## AlScInYN4 (Cm), (010) face, slab thickness = 8.8 Å
SevenNet-0 (machine-learned potential) results
E_surf: 0.96 J/m2

## trigonal selenium
DFT-PBEsol results
remark: doubtful: the result may owe much to the strain of another method's geometry
computed largest Eg near the Fermi energy: 0.445 eV
computed E_gap (HOMO-LUMO): 0.445 eV
experiment: band gap 1.8 eV (hexagonal selenium, quoted experimental value)

## antimony selenide (Pnma), 2D sheet, number of layers: 1
DFT-HSE06 results
computed lowest direct band-gap energy E_dir: 1.321 eV
experiment: bulk Sb2Se3 (orthorhombic, Pnma): smallest direct gap 1.17 eV (298 K)

## Si3H, 2D sheet, fluorine replacing the outermost hydrogen
DFT-r2SCAN results
CBM depth below vacuum: 5.79 eV

## Mo4S3Te5, 2D sheet
DFT-PBEsol results
remark: doubtful
E_vac − EF: 5.01 eV

## rhombohedral indium oxide
DFT-PBE results
E_form: -1.55 eV atom⁻¹
experiment: formation enthalpy -925.92 kJ/mol (α, 298 K)

## rock-salt AgBr (Fm-3m)
DFT-PBE results
static k value: 16.7
experiment: static permittivity 12.5 (298 K)

## NaBiS2 (I41/amd)
DFT-PBE results
electron effective mass: 0.15 m0

## NbTiN2 (P-6m2)
MACE-MPA-0 (machine-learned potential) results
lowest zone-centre optic mode frequency (negative when imaginary): 216.1 cm-1

## ScGaAl2P4 (P1)
DFT-HSE06 results
computed band gap: 2.34 eV

## L12 Cu3Au (Pm-3m), (111) surface, 8.8 Å film
EAM (force field) results
E_surf: 1.31 J/m2

## AlInPSb (R3m), (11-20) face, slab thickness = 4.3 Å
PBEsol+D3(BJ) results
ionization potential (IP): 5.25 eV

## neighborite (sodium magnesium fluoride), (001) face, slab thickness = 8.0 Å
DFT-r2SCAN results
E_surf: 0.80 J/m2

## chalcopyrite copper gallium diselenide, lead atom occupying a gallium lattice site (Pb_Ga), 1 out of 8
SCAN results
remark: doubtful: it includes the strain energy of another functional's geometry
energy of substitution: 1.59 eV

## C1b MnNiSb
DFT-PBE results
cell parameter a: 5.901 Å
mass per unit volume: 7.607 g/cc
average nearest-neighbor distance: 2.555 Å
shortest interatomic distance: 2.555 Å
experiment: a = 5.93 Å (single crystal), density 7530 kg/m³ (C1_b half-Heusler)

## GaCuSSe (P3m1), (11-20) face, slab thickness = 7.9 Å
DFT-PBE results
CBM depth below vacuum: 4.54 eV

## Mg2CdAs2 (P-4m2), Ag substituting for Mg, 8.33% Ag
DFT-PBE results
D(E) averaged from about 0.4 eV below to about 0.4 eV above EF: 0.193 states/eV per atom

## chromium, (111)-oriented slab, roughly 7 Å in thickness, outermost Cr sites occupied by Mn
DFT-PBEsol results
remark: doubtful
E_vac − EF: 4.17 eV

## TlYS2 (R-3m), (11-20) surface, 4.0 Å film
DFT-r2SCAN results
CBM depth below vacuum: 2.81 eV

## hexagonal Laves phase Al2Hf, neutral antisite hafnium on the aluminum sublattice (Hf_Al) (site 1 of 2), 36-atom host supercell
DFT-PBEsol results
D(E) averaged from about 0.4 eV below to about 0.4 eV above EF: 0.485 states/eV per atom

## HfTiV2O8, sheet
DFT (LDA) results
computed band gap: 0.00 eV

## BaHfSbBi (R3m)
DFT-PBE results
cell parameter a: 4.412 Å
c: 23.88 Å

## V2TaMoO8 (Cm)
DFT-r2SCAN results
cell volume per atom: 12.7 A^3/atom

## TiTaGe2Si2 (F222), (110) surface, 8.4 Å film
vdW-DF results
E_vac − EF: 4.02 eV